GGA-PBEsol run on Ba2PbSiZn2 (P-6m2) (remark: without LO-TO splitting) finished: top optical phonon = 218 cm-1
PET-MAD-S 1.6 (machine-learned potential) run on In2SnTe5 (P1) (remark: without LO-TO splitting) finished: top optical phonon = 185 cm-1
r²SCAN run on kesterite-type CZTSe, external pressure of 4.5 GPa (remark: without LO-TO splitting) finished: top optical phonon = 246 cm-1; vs experimental value: Cu2ZnSnSe4 (I-4) at ambient pressure: highest zone-centre phonon 236 cm⁻¹ (powder, Raman)
GGA-PBEsol run on As3Cs2K2Mg4Sb (I4mm), +1.5% biaxial strain parallel to (001), zero out-of-plane strain (remark: without LO-TO splitting) finished: top optical phonon = 296 cm-1
PET-OMAD-S (machine-learned potential) run on Cs2NaIrCl6 (P-3m1) (remark: without LO-TO splitting) finished: top optical phonon = 315 cm-1
GGA-PBEsol run on Ag4Al3 (Immm), biaxially strained by +1% in the (001) plane (remark: without LO-TO splitting) finished: top optical phonon = 289 cm-1
LDA run on CuP2Si (I-42d) (remark: without LO-TO splitting) finished: top optical phonon = 468 cm-1
GGA-PBEsol run on TaPd (P4/mmm) (remark: without LO-TO splitting) finished: top optical phonon = 182 cm-1
B3LYP+SOC run on Al2P4SiZn (I-42m), with the lattice vectors of ZnGa2SiP4 (remark: without LO-TO splitting) finished: top optical phonon = 464 cm-1
r²SCAN run on RaSrSTe (R3m), on the lattice of BaSrSTe (remark: without LO-TO splitting) finished: top optical phonon = 189 cm-1
MACE-MPA-0 (machine-learned potential) run on InSbO2 (R-3m) (remark: without LO-TO splitting) finished: top optical phonon = 475 cm-1
PET-MAD-S 1.6 (machine-learned potential) run on AgCaGaTe3 (Cm) (remark: without LO-TO splitting) finished: top optical phonon = 214 cm-1